First-principles data

Within DFT-r2SCAN, NiScMg (I4mm) is found to have a volume of 18 Å³/atom.

Within DFT-PBEsol, delafossite ScCuO2 (R-3m) is found to have a lowest optical phonon at the zone centre (negative if imaginary) of 132.1 cm⁻¹, a mean lattice thermal conductivity at 300 K of 17.32 W/(m K), a lattice thermal conductivity across the c axis at 300 K of 15.65 W/(m K), a lattice thermal conductivity along the c axis at 300 K of 20.64 W/(m K) and a mean lattice thermal conductivity at 300 K with a single isotope of each element of 17.57 W/(m K).

Within WC, SnCuY (P6_3mc) is found to have a density of states within about 0.2 eV of the Fermi level of 0.165 states/eV per atom.

Within TPSS, MoP (P-6m2) is found to have a calculated band gap of 0.0 eV. When it is measured, the band gap is 0 eV (a metal, no gap).